First-principles data

cubic CsPbBr3 in Pm-3m was studied in DFT-r2SCAN (remark: without LO-TO splitting), where its highest Γ-point phonon frequency equals 93 cm⁻¹.
Within DFT-PBE, HfZr2SnO8 in P-4m2, No. 115 (remark: without LO-TO splitting) is found to have a highest Γ-point phonon frequency of 644 cm⁻¹.
Within DFT-r2SCAN, magnesium orthosilicate (Mg2SiO4) in P-3m1, No. 164 ([0001] axis strained uniaxially by +2%) (remark: without LO-TO splitting) is found to have a highest Γ-point phonon frequency of 959 cm⁻¹. When unstrained Mg2SiO4 (spinel, Fd-3m) is measured, the highest zone-centre phonon is 837 cm⁻¹ (powder, micro-Raman).
Within MACE-MPA-0 (machine-learned potential), NaCl-type yttrium monosulfide (remark: without LO-TO splitting) is found to have a highest Γ-point phonon frequency of 240 cm⁻¹.
Within SevenNet-0 (machine-learned potential), PdCu5Sn2 in Pm, No. 6 (remark: without LO-TO splitting) is found to have a highest Γ-point phonon frequency of 193 cm⁻¹.
TaNb3Se8 in P2/m, No. 10 was studied in SevenNet-0 (machine-learned potential) (remark: without LO-TO splitting), where its highest Γ-point phonon frequency equals 253 cm⁻¹.
Within MACE-MPA-0 (machine-learned potential), MnCo3 in Pm-3m, No. 221 (constrained to the TiCo3 lattice) (remark: without LO-TO splitting) is found to have a highest Γ-point phonon frequency of 209 cm⁻¹.
Within DFT-r2SCAN, hcp iridium (remark: without LO-TO splitting) is found to have a highest Γ-point phonon frequency of 198 cm⁻¹.
lithium bismuthate (LiBiO3) in R-3c, No. 167 was studied in DFT-PBE (remark: without LO-TO splitting), where its highest Γ-point phonon frequency equals 585 cm⁻¹.
CoNiB in Fmmm, No. 69 was studied in SevenNet-0 (machine-learned potential) (remark: without LO-TO splitting), where its highest Γ-point phonon frequency equals 501 cm⁻¹.
CuAlF4 in Cmmm (at 2 GPa) was studied in SevenNet-l3i5+D3(BJ) (machine-learned potential) (remark: without LO-TO splitting), where its highest Γ-point phonon frequency equals 647 cm⁻¹.
Within MACE-MPA-0+D3(BJ) (machine-learned potential), InF3 in Pm-3m (-3% biaxial strain in the (110) plane) (remark: without LO-TO splitting) is found to have a highest Γ-point phonon frequency of 626 cm⁻¹.
A two-dimensional crystal of Ge2PBr (ε_biax = +1% in plane) was studied in DFT (LDA) (remark: without LO-TO splitting), where its highest Γ-point phonon frequency equals 376 cm⁻¹.
BVC2 in R3m, No. 160 was studied in MACE-MPA-0 (machine-learned potential) (remark: without LO-TO splitting), where its highest Γ-point phonon frequency equals 623 cm⁻¹.
Within DFT-r2SCAN, wurtzite SiGe in P6_3mc, No. 186 (remark: without LO-TO splitting) is found to have a highest Γ-point phonon frequency of 413 cm⁻¹. Experimentally, Si0.5Ge0.5 (diamond-type random alloy, Fd-3m) has a highest zone-centre phonon of 490 cm⁻¹ (film, 300 K, Raman scattering).
Within DFT (LDA), RuTi in Pm-3m, No. 221 (constrained to the RuAl lattice) (remark: without LO-TO splitting) is found to have a highest Γ-point phonon frequency of 269 cm⁻¹.